Calculated properties

Crystal, Symmetry, Case, experiment, Method, Remark, Result
cubic perovskite YAlO3, Pm-3m, -, -, PBE0@PBE, -, calculated smallest direct gap 6.093 eV
YGaN2, R-3m, -, -, DFT-PBE, -, lowest optical phonon at the zone centre (negative if imaginary) 85.12 cm⁻¹
YLuSc8Ga2N12, "C2/m, no. 12", -, -, DFT-r2SCAN, -, volume 11.6 Å³ per atom
orthorhombic perovskite barium titanate, -, -2% (100) biaxial strain, "BaTiO3 (Amm2): a = 3.99, b = 5.669, c = 5.682 Å (diffraction, on the paper's own axes); unstrained BaTiO3 (tetragonal, P4mm): density = 6.06 g/cm³ (single crystal, 299 K)", DFT-PBEsol, -, lattice constant a 4.015 Å; lattice constant b 5.570 Å; lattice constant c 5.593 Å; density 6.192 g/cm³; mean distance to the nearest neighbour 2.090 Å; shortest distance from O to its first shell of neighbours 1.895 Å
ordered CsGeCl1.5Br1.5, "Cm, no. 8", +1.2% (001) biaxial strain, -, SevenNet-0 (machine-learned potential), -, volume 38.2 Å³ per atom
ordered In0.5Ga0.5Sb, "P3m1, no. 156", [11-20]–[1-100] shear strain: +4.5%, -, DFT (LDA), -, energy relative to the unstrained cell 4.830 meV/atom; shear stress 1.132 GPa
Sr2PH, "P4/mmm, no. 123", -, -, DFT-PBE, -, bulk modulus 39 GPa
NaAg4Bi2, R-3m, -, -, SevenNet-0 (machine-learned potential), without LO-TO splitting, highest zone-center phonon 131 cm⁻¹
Zr3MoN4, Cmmm, at 12 GPa, -, DFT (LDA), -, density of states within about 0.2 eV of the Fermi level 0.307 states/eV per atom
InB5N3As3, Cm, -, -, rSCAN, doubtful, density of states within about 0.4 eV of the Fermi level 0.034 states/eV per atom
cubic calcium zirconate, -, P = 1.5 GPa, -, DFT-r2SCAN, -, calculated smallest direct gap 4.227 eV
ordered Sn0.5Ge0.5, "P-6m2, no. 187", "biaxially strained by +3% in the (11-20) plane, cell otherwise fixed", -, DFT-PBEsol, -, "density of states within about 0.2 eV of the Fermi level 0.074 states/eV per atom; energy relative to the unstrained cell 18.55 meV/atom; mean in-plane stress, positive in tension 3.359 GPa"
PtPdSi2, "Pmc21, no. 26", -1% (001) biaxial strain, -, SevenNet-0 (machine-learned potential), -, "energy relative to the unstrained cell 1.582 meV/atom; mean in-plane stress, positive in tension -1.651 GPa"
BaSr2Ge3O9, P4/mmm, -, -, DFT-PBEsol, -, volume 11.3 Å³ per atom
MgCdHgSe3, P3m1, -, -, PET-OMat-S (machine-learned potential), -, bulk modulus 44 GPa
Hf2Zr4CN5, "P3m1, no. 156", -, -, SevenNet-0 (machine-learned potential), -, formation energy -1.62 eV per atom
ordered MgS0.5Se0.5, "P4/mmm, no. 123", +1.5% uniaxial strain parallel to [110], -, GW (G0W0 from PBE), -, calculated smallest direct gap 3.492 eV
CdSe5, Pmn21, -, -, PBE+D4, -, electron effective mass 0.65 electron masses
CdI2-type ferrous chloride, -, -3% (0001) biaxial strain, -, rev-vdW-DF2, -, strain normal to the (0001) plane 2.174 %
ZnSc2O4, "Fd-3m, no. 227", -, -, DFT-PBEsol, -, lattice constant a 8.693 Å; density 4.434 g/cm³; mean distance to the nearest neighbour 2.039 Å; shortest distance from Sc to its first shell of neighbours 2.100 Å; longest distance from Sc to its first shell of neighbours 2.100 Å
CaTiCd4Sb4, "P2/m, no. 10", +1.2% uniaxial strain parallel to [010], -, DFT-PBE, -, calculated band gap 0.00 eV
scandium tantalate, "Cmc21, no. 36", -, -, MACE-MPA-0+D3(BJ) (machine-learned potential), without LO-TO splitting, highest zone-center phonon 967 cm⁻¹
ordered Ta0.25Nb0.75Co3, "Pmm2, no. 25", -3.6% axial strain along [010] at fixed cross-section, -, DFT-PBE, -, density of states within about 0.4 eV of the Fermi level 1.008 states/eV per atom
HgMn3Te4, "P-3m1, no. 164", ferromagnetic, -, DFT-PBE, -, density of states within about 0.4 eV of the Fermi level 0.610 states/eV per atom; spin polarisation near the Fermi level 0.81 %; largest spin moment on one atom 3.578 μB